{"compound": "BiNaRb2Cl6", "space_group": "P4/mmm", "system": "ε_biax = -1% in the (001) plane", "method": "PBE", "computed band gap [eV]": 1.6}
{"compound": "NbLiO2", "space_group": "P6_3/mmc", "method": "mBJ", "computed band gap [eV]": 1.9}
{"compound": "Zn2SSe", "space_group": "P3m1", "system": "ε_biax = -1.2% in the (0001) plane", "method": "HSE06@PBE", "computed band gap [eV]": 2.6}
{"compound": "AlGa2InSb4", "space_group": "Pmm2", "system": "ε_biax = -1.5% in the (100) plane", "method": "PBEsol", "computed band gap [eV]": 0.2}
{"compound": "h-BN", "space_group": "P63/mmc", "system": "+1% biaxial strain in the (0001) plane", "observed": "unstrained BN (hexagonal, P63/mmc): band gap = 5.9 eV (direct)", "method": "TPSS", "computed band gap [eV]": 3.6}
{"compound": "GaBNP", "space_group": "P-6m2", "method": "LDA", "computed band gap [eV]": 0.7}
{"compound": "SnAuLi2", "space_group": "F-43m", "system": "ε_biax = +2.4% in the (111) plane", "method": "revTPSS", "computed band gap [eV]": 0.0}
{"compound": "WSe2", "system": "sheet", "method": "PBE0@PBE", "computed band gap [eV]": 2.9}
{"compound": "AuAg3In2", "space_group": "P-6m2", "method": "PBE", "computed band gap [eV]": 0.0}
{"compound": "InGa5As5Sb", "space_group": "P3m1", "method": "LDA", "computed band gap [eV]": 0.0}
{"compound": "1T-HfS2", "space_group": "P-3m1", "system": "+1.5% biaxial strain in the (0001) plane", "observed": "unstrained HfS2 (P-3m1): band gap = 2.06 eV (20 K, transmittance and thermoreflectance)", "method": "GW (G0W0 from PBE)", "computed band gap [eV]": 1.9}
{"compound": "orthorhombic Cu3LaBa2O7", "system": "ε_biax = -0.8% in the (001) plane", "method": "r2SCAN", "computed band gap [eV]": 0.0}